Formula; Symmetry; System; Functional; Energy of formation [eV/atom]; experiment
Zr₃Al₂; #127; -; r2SCAN; -0.44; Zr3Al2 (tetragonal Zr3Al2 type (tP20), P42/mnm): formation enthalpy -245 kJ/mol (298 K, solution calorimetry in liquid Al)
Li5CaLaTe2; P4/nmm; no spin; r2SCAN; -0.77; -
Na4CaBi2; P21/m; -; HSE06+D3; -0.62; -
BiPtSbO₆; #149; -; r²SCAN+rVV10; -1.26; -
Lu2Bi2Ti3O12; P21/c; -; r²SCAN+U; -3.01; -
ZnSbAsO6; P42nm; -; r2SCAN; -1.45; -
Fe₄Ge; #87; -; r2SCAN; -0.03; -
yttrium tritelluride (YTe₃); #141; -; r²SCAN+rVV10; -1.08; -